Simulation summary

crystal	space group	system	theory	net moment [μB/atom]	expt.
TaNi6Al	P63/mmc	-	GGA-PBE	0.00	-
cubic double perovskite Sr2MnMoO6	Fm-3m	-	GGA-PBEsol	0.12	-
Fe3Co2Pt	P2/m	-	GGA-PBE	1.97	-
Cr3Pd5Pb2	R-3m	-	GGA-PBE	0.02	-
Co2NiCu	Pmm2	-	PW91	0.96	-
MnFeNi2	P4/mmm	-1% biaxial strain in the (001) plane	RPBE	0.00	-
Sn2VSe6	-	freestanding sheet, +0.75% biaxial strain in its plane	LDA	0.08	-
LaCrGe3	P63/mmc	+1.5% uniaxial strain along [11-20]	vdW-DF-cx	0.27	unstrained LaCrGe3 (hexagonal, P63/mmc): saturation moment per atom = 0.25 μB
La2TiMnS6	Fm-3m	-	GGA-PBEsol	0.28	-
Co2PtNi9	P4/mmm	-	WC	0.81	-
SrFeSiO2	P4/mmm	-	r²SCAN	0.51	-
PdCrO2	C2/m	-3% uniaxial strain along [010]	HSE03	0.00	-